Computed values

formula & symmetry & case & method & remark & top optical phonon [cm⁻¹] & experiment \\
\hline
CaIrRuGe2 & I-4m2 & - & PET-OMAD-S (machine-learned potential) & without LO-TO splitting & 273 & - \\
rhombohedral Bi2Se3 & R-3m & -4.5% uniaxial strain along [0001], other dimensions held & LDA & without LO-TO splitting & 185 & Bi2Se3 (R-3m): highest zone-centre phonon = 178 cm⁻¹ (at 4 K, by Raman scattering, on a single crystal) \\
L12 Fe3Ga & Pm-3m & +2% biaxial strain in the (001) plane, other dimensions held & HSE06 & without LO-TO splitting & 277 & - \\
TaNi & P4/mmm & - & PBEsol & without LO-TO splitting & 225 & - \\
Pb3SSe2 & C2/c & - & PET-OMAD-S (machine-learned potential) & without LO-TO splitting & 175 & - \\
HgZn3S2Te2 & P3m1 & - & PBEsol & without LO-TO splitting & 310 & - \\
BaYSe2F & P4/mmm & - & PET-MAD-S 1.6 (machine-learned potential) & without LO-TO splitting & 419 & - \\
Nb2Co & I4/mcm & -3% biaxial strain in the (110) plane & r2SCAN & without LO-TO splitting & 346 & - \\
K3SbTe4 & I-43m & - & PET-OMat-S (machine-learned potential) & without LO-TO splitting & 180 & - \\
ZnSeF & C2 & +2.4% biaxial strain in the (001) plane & HSE06 & without LO-TO splitting & 498 & - \\
K2Mg2Si2O7 & P-31m & at 1.5 GPa & PBEsol & without LO-TO splitting & 928 & - \\
Zr2InN & R-3m & - & r2SCAN & without LO-TO splitting & 506 & - \\
SrCaMgPAs & Cmc21 & at 1.5 GPa & PBEsol & without LO-TO splitting & 352 & - \\
GaBP2 & P3m1 & - & PBEsol & without LO-TO splitting & 727 & - \\
Ti2V2Ru & R-3m & - & HSE06 & without LO-TO splitting & 317 & - \\
LaPtSb & F-43m & - & PET-OMAD-S (machine-learned potential) & without LO-TO splitting & 148 & - \\
BSi2P & I-42d & at 4 GPa & PBEsol & without LO-TO splitting & 793 & - \\
BeMgSe2 & P-4m2 & - & PBEsol & without LO-TO splitting & 508 & - \\
YZrIr2Al & I-4m2 & +2.4% uniaxial strain along [001], other dimensions held & PBEsol & without LO-TO splitting & 335 & - \\
In3AlP3As & Amm2 & +1.2% biaxial strain in the (010) plane & r2SCAN+D3(BJ)-ATM & without LO-TO splitting & 400 & - \\
M'-type YTaO4 & - & -1% biaxial strain in the (010) plane & r2SCAN & without LO-TO splitting & 825 & unstrained YTaO4 (M' (modified monoclinic), P2/c): highest zone-centre phonon = 818 cm⁻¹ (powder, Raman-active modes only, Raman spectroscopy) \\
Ca8SnGeP2 & I4/mmm & at 1 GPa & PET-OMat-S (machine-learned potential) & without LO-TO splitting & 226 & - \\
La2AgIn3 & P3m1 & at 1.5 GPa & r2SCAN & without LO-TO splitting & 159 & - \\
Hg2Be4S3Se3 & P3m1 & - & r2SCAN & without LO-TO splitting & 645 & - \\